Formula; Symmetry; Case; Method; Atomic volume [Å³/atom]; experimental value
HfVGe₂; R3̄m; -; DFT-PBE; 17.9; -
NaLiTa₂O₆; Cmmm; -; DFT-r2SCAN; 11.6; -
β-CdAu; -; -; DFT-PBE; 18.8; volume = 18.30 Å³/atom (diffraction)
Cd2SeTe; Pmc21; -; bond-order (force field); 30.6; -
Al₂Au; I4/mcm; biaxially strained by +1.5% in the (110) plane; EAM (force field); 18.8; unstrained Al2Au (Fm-3m): volume = 18.00 Å³/atom (diffraction)
indium disilicate; C2/m; biaxially strained by +1% in the (001) plane; DFT-PBEsol; 12.2; unstrained In2Si2O7 (C2/m): volume = 11.89 Å³/atom (300 K, diffraction)
Co₂SbAsS₂; P2₁; biaxially strained by -0.8% in the (001) plane; DFT-PBE; 15.4; -
BaB₂SnO₆; R3̄; -; DFT-r2SCAN; 13.0; -
GeScSbSe4; R3m; -; PBE+D3(BJ); 23.6; -
Si₄GeC₃; P4̄3m; -; PET-OMat-S (machine-learned potential); 12.9; -
lanthanum lutetium oxide; P3m1; -; DFT-PBEsol; 14.3; -
HfNb₂TiO₈; Pm; pressurized to 8 GPa; PET-MAD-S 1.6 (machine-learned potential); 11.3; -